Simulation summary

With PET-OMAD-S (machine-learned potential), we obtain for AlN (F-43m) (remark: without LO-TO splitting) an ω_max(Γ) of 646 cm^-1. Experiment gives AlN (F-43m) a highest zone-centre phonon of 646 cm⁻¹ (film, infrared spectroscopic ellipsometry).